formula, space group, method, volume [Å³ per atom], measured
Tm₆UO₁₂, "R3̄, No. 148", r2SCAN, 13, -
Fe₃AuN, "Pm3̄m, No. 221", r2SCAN, 12, -
NaPF6, R-3m, r2SCAN, 11, NaPF6 (Fm-3m): volume 13.79 Å³/atom (diffraction)
Zr₃CN₂, "P3̄m1, No. 164", r2SCAN, 12, -
YbHg₃, "P6₃/mmc, No. 194", r2SCAN, 24, -
Li2ZnSnSe4, Pc, r2SCAN+rVV10, 24, "volume 24.45 Å³/atom (296 K, diffraction)"
NaLiSe, "Pnma, No. 62", PBE, 20, -
GaGeS, "R3̄m, No. 166", r2SCAN, 23, -